Sn2 Te5 (C2/m, no. 12)
functional: r2SCANh
calculated band gap: 1.07 eV

Mo2 P1 Si1 (Pmn2$_{1}$, no. 31)
functional: HSE
calculated band gap: 0.00 eV

α-germanium telluride (R3m, no. 160), +1.5% shear strain between [0001] and [1-100]
functional: DFT-LDA
calculated band gap: 0.44 eV
experiment: unstrained GeTe (distorted rock salt, R3m): band gap = 0.6 eV

Al1 B1 P2 (Pmn2$_{1}$, no. 31)
functional: GLLB-SC
calculated band gap: 1.20 eV

ordered WRu$_{3}$Al$_{1.5}$Ga$_{0.5}$ (I4mm, no. 107)
functional: DFT-LDA
calculated band gap: 0.00 eV

Cu3 Rh2 (I4/mmm, no. 139)
functional: HISS
calculated band gap: 0.00 eV

Ag1 Na2 O4 P1 (I$\bar{4}$2m, no. 121)
functional: HSE
calculated band gap: 3.39 eV

WC-type tantalum nitride, -0.75% biaxial strain in the (10-10) plane
functional: r²SCAN
calculated band gap: 0.00 eV
experiment: unstrained TaN (ε, hexagonal, P-62m): band gap = 0 eV (a metal, no gap)

As6 In7 P1 (R3m, no. 160), at 2 GPa
functional: WC
calculated band gap: 0.00 eV

GaAl3PAs3 (Cm), -1.5% biaxial strain in the (010) plane, other dimensions held
functional: vdW-DF2
calculated band gap: 1.14 eV

Ge4 Si1 Sn1 (P3m1, no. 156)
functional: optB88-vdW
calculated band gap: 0.00 eV

O1 Pd1 Ti2 Zr1 (I4/mcm, no. 140)
functional: HISS
calculated band gap: 0.00 eV

Bi3AlSe6 (R3m)
functional: vdW-DF3-opt2
calculated band gap: 0.43 eV

O6 Pb1 Ru1 Sc2 (R3, no. 146), +2% biaxial strain in the (0001) plane, other dimensions held
functional: HSE
calculated band gap: 1.48 eV

InGa3PBi3 (P3m1)
functional: HSE
calculated band gap: 0.00 eV

Cr1 Cs2 F5 (P4/mmm, no. 123)
functional: HISS
calculated band gap: 6.48 eV

LaScCu2O2Te2 (P4mm)
functional: DD-RSH-CAM
calculated band gap: 1.40 eV

Ag1 Au1 Bi2 Sr2 (Cm, no. 8)
functional: r2SCAN+D4
calculated band gap: 0.00 eV

B19 MoPt, +1.2% shear strain between [010] and [001]
functional: HSE
calculated band gap: 0.00 eV

Ni1 Se1 Te1 (Pmn2$_{1}$, no. 31)
functional: HSE
calculated band gap: 0.00 eV

Pt2 Sr1 Zr2 (I4/mmm, no. 139)
functional: HSE
calculated band gap: 0.00 eV

Ag1 Mg2 Zn3 (R$\bar{3}$m, no. 166)
functional: PBEsol+D3
calculated band gap: 0.00 eV

ordered Ta$_{0.75}$Nb$_{0.25}$CoGe (P$\bar{4}$3m, no. 215), +0.5% uniaxial strain along [110]
functional: HSE12
calculated band gap: 1.94 eV

ordered K$_{2}$Si$_{0.5}$Ge$_{0.5}$P$_{2}$ (I222, no. 23), +2% uniaxial strain along [001]
functional: HISS
calculated band gap: 2.13 eV